Computed values

SevenNet-0 (machine-learned potential) predicts that F4PbZn [#65] has a mean atomic volume of 16.3 Å³ per atom.
DFT (r2SCAN) gives TiCoCu2 [P4mm] (+1.5% biaxial strain in the (001) plane, other dimensions held) (remark: doubtful: it includes the strain energy of another functional's geometry) an elastic strain energy of -1.062 meV atom⁻¹.
In experiments on unstrained O2Si (P41212), the highest zone-centre phonon is 1196 cm⁻¹ (powder, infrared spectroscopy). DFT (PBE) predicts that low cristobalite (O2Si) (-1% uniaxial strain along [110]) (remark: without LO-TO splitting) has a highest Γ-point phonon frequency of 1172 cm^-1.
DFT (r2SCAN) gives FeSi-type CoGe (at 10 GPa) a mean atomic volume of 11.5 Å³ per atom.
PW91 gives γ-TiH [P42/mmc] a calculated band gap of 0.00 eV.
DFT-LDA gives CdI2-type I2Mg [#164] (+2% biaxial strain in the (0001) plane, other dimensions held) an electron effective mass m* of 0.44 m0.
DFT (PBEsol) predicts that K4AlTaCl12 [R-3m] (+0.8% biaxial strain in the (10-10) plane) has an out-of-plane strain normal to (10-10) of -0.455 %.
HSE06@PBE gives an ultrathin sheet of Sb2Te3 a CBM depth below vacuum of 4.18 eV.
GFN1-xTB (tight binding) gives AsIn3P2 [#44] a polycrystalline shear modulus in the Voigt-Reuss-Hill approximation of 21.25 GPa and a Young's modulus (Voigt–Reuss–Hill average) of 57.23 GPa.
TPSS predicts that TaMn6Al3As3 [P-6m2] has a DOS near E_F (about ±0.4 eV) of 0.577 states/eV per atom, a spin polarization near E_F of 0.58 % and a maximum spin magnetic moment on a single atom of 2.033 Bohr magnetons.
HSE06@PBE gives Al3As2Sb [#156] (+6.75% shear strain between [11-20] and [1-100]) a calculated direct band gap of 0.873 eV.
In experiments on unstrained NiO6Sb2 (P42/mnm), the ordered moment is 1.6 μB (for Ni, 1.5 K, neutron powder diffraction). WC predicts that NiO6Sb2 [#162] (on the lattice of NiAs2O6) has a maximum spin magnetic moment on a single atom of 1.552 Bohr magnetons.
DFT-LDA gives GeSSe [P3m1] an elastic stiffness coefficient c44 of 13.02 GPa.
PBE+D3(BJ) predicts that BiS4V [#187] (no spin) (remark: doubtful) has a DOS near E_F (about ±0.4 eV) of 0.723 states/eV per atom.
DFT (PBE) predicts that BeLiSb [#194] has a cell length a of 4.118 Å, a lattice parameter c of 8.017 Å, a volumetric mass density of 3.885 g/cm^3 and an average distance from each atom to its closest neighbor of 2.621 Å.
DFT (PBEsol) gives MoWO5 [Amm2] a DOS near E_F (about ±0.2 eV) of 0.327 states/eV per atom.
DFT (PBE) predicts that GaGeLu [#187] has a volumetric mass density of 8.756 g/cm^3, an average distance from each atom to its closest neighbor of 2.674 Å, a cell length a of 4.246 Å, a lattice parameter c of 3.854 Å and a mean distance between the lutetium site and the 12 closest atoms of 3.118 Å.
DFT (PBEsol) gives Co10Fe3Pt [#156] (+2% biaxial strain in the (0001) plane) an out-of-plane strain normal to (0001) of -1.328 %.
LDA (VWN) predicts that Cu3InO2 [#166] (+3.6% biaxial strain in the (0001) plane) has a DOS near E_F (about ±0.2 eV) of 0.049 states/eV per atom.
DFT (r2SCAN) gives ScInN2 [R-3m] (+1.5% uniaxial strain along [0001]) an ε(0) of 42.3.
PBE0 gives O6Pb2SnTi [#38] (+2.25% shear strain between [001] and [010]) a calculated direct band gap of 3.945 eV.
DFT (PBEsol) predicts that smithsonite (CO3Zn) (on the lattice of NiCO3) has a harmonic mean of the directional hole effective masses of 1.607 m0.
DFT (r2SCAN) gives AsC2ClCo4 [#187] (at 2 GPa) a (V − V_0)/V_0 of -1.024 %.
DFT (PBEsol) gives Sr3GeS [P3m1] a cell length a of 4.850 Å, a lattice parameter c of 8.329 Å, a volumetric mass density of 3.597 g/cm^3, an average distance from each atom to its closest neighbor of 3.021 Å, a smallest first-neighbour distance of sulfur of 2.978 Å and a maximum first-shell bond length around sulfur of 3.079 Å.